Calculated properties

Q: What does PBEsol+U give for Cs5AgO2Te (P4/mmm)?
A: The effective mass of electrons is 0.48 m_0.

Task: estimate the DFT (PBEsol) result for ordered LiAl₀.₅In₀.₅Se₀.₅S₁.₅ (P1).
Answer: compression modulus 41 GPa

Task: estimate the B3PW91 result for Rb2TiF6 (Fm-3m) (on the lattice of Cs2TiF6).
Answer: onset energy of strong light absorption (abs. coeff. 10/μm) 7.739 eV, reflectance R at λ = 589 nm 3.016 %, optical constant n at 589 nm 1.420, k at 589 nm 0.000, optical constant n at 193 nm 1.579 and k at 193 nm 0.000

Task: estimate the PET-OMat-S (machine-learned potential) result for Mo₆As₅P (P-62m).
Answer: mean atomic volume 16.0 Å³/atom

Q: What does DFT (r2SCAN) give for Cs2KRbCa4Sb4 (I4mm) (-1.5% uniaxial strain along [100])?
A: The lowest optical-branch frequency at the BZ center (negative for an imaginary mode) is 37.29 cm⁻¹, the mean clamped-ion dielectric constant is 5.492 and the isotropically averaged refractive index n(λ → ∞) is 2.343.

Task: estimate the rSCAN result for CsLiZnTe₂ (I-4m2).
Answer: hole effective mass (harmonic mean over directions) 0.496 m_0

Task: estimate the PET-OMat-S (machine-learned potential) result for Zr₆GaSi (Pm-3) (remark: without LO-TO splitting).
Answer: highest Γ-point phonon frequency 235 cm⁻¹

Task: estimate the OFR2 result for InGa3N4 (P-4m2).
Answer: mean atomic volume 12.3 Å³/atom

Task: estimate the vdW-DF-C09 result for LaAg₂Al₃ (P6/mmm).
Answer: calculated band gap 0.00 eV

Task: estimate the DFT (r2SCAN) result for CsK₂TlCl₄ (P2/m) (+1.6% biaxial strain in the (001) plane).
Answer: first-shell Tl bond distance (max.) 3.304 angstrom and strain perpendicular to the (001) plane -1.921 %

Task: estimate the hybrid DFT (HSE06) result for strontium arsenide (Sr₃As₂) (P-3m1) (remark: doubtful: it relaxed to a cell whose proportions differ from the given one's by over 8%).
Answer: calculated band gap 1.73 eV

Task: estimate the DFT (r2SCAN) result for ordered K₀.₅Rb₀.₅AlO₂ (I-4).
Answer: mean atomic volume 14.9 Å³/atom

Q: What does MS-B86bl give for CuO (F-43m) (+2.4% uniaxial strain along [110])?
A: The mean atomic volume is 11.5 Å³/atom.
As measured, unstrained CuO (C2/c) has a volume of 9.85 Å³/atom (diffraction).

Q: What does MS1 give for ScTiAl4 (F-43m) (on the lattice of ScHfAl4)?
A: The calculated band gap is 0.00 eV.

Q: What does DFT (PBEsol) give for ordered Sc₀.₅In₀.₂₅Ga₀.₂₅N (Amm2) (-1.2% uniaxial strain along [100])?
A: The E_strain is 1.100 meV per atom and the axial stress under uniaxial loading (tensile positive) is -2.000 GPa.

Task: estimate the DFT (r2SCAN) result for YAl₃N₄ (I-42m).
Answer: mean atomic volume 12.1 Å³/atom

Task: estimate the hybrid DFT (HSE06) result for MnFe3 (Pm-3n).
Answer: mean atomic volume 13.7 Å³/atom

Task: estimate the mTASK result for GaAl₂P₂As (I-4m2) (+4.5% uniaxial strain along [110]).
Answer: calculated band gap 2.50 eV

Q: What does hybrid DFT (HSE06) give for NaLi₂Sb (R3m) (on the lattice of NaLi2As)?
A: The calculated band gap is 0.72 eV.

Task: estimate the DFT (PBEsol) result for Pt₅Rh (P-62m) (remark: doubtful).
Answer: electronic density of states near the Fermi level (within about 0.2 eV) 2.000 states/eV per atom and basal-plane Drude plasma energy ħω_p 6.908 eV

Task: estimate the DFT (r2SCAN) result for Ti₂TaAl₃ (P2/m).
Answer: electronic density of states near the Fermi level (within about 0.2 eV) 0.609 states/eV per atom, directionally averaged bare plasma frequency 4.797 eV and ρ0λ averaged over transport directions 10.58 10⁻¹⁶ Ω m²

Task: estimate the DFT (r2SCAN) result for ordered Cd₀.₂Zn₀.₈Se₀.₈Te₀.₂ (Imm2) (at 1 GPa).
Answer: mean atomic volume 24.6 Å³/atom

Task: estimate the DFT (LDA) result for YInSi₂O₇ (C2) (remark: doubtful: it includes the strain energy of another functional's geometry).
Answer: formation energy from the elements -3.04 eV atom⁻¹

Task: estimate the hybrid DFT (HSE06) result for CaRu₂C₂ (Fddd).
Answer: formation energy from the elements -0.15 eV atom⁻¹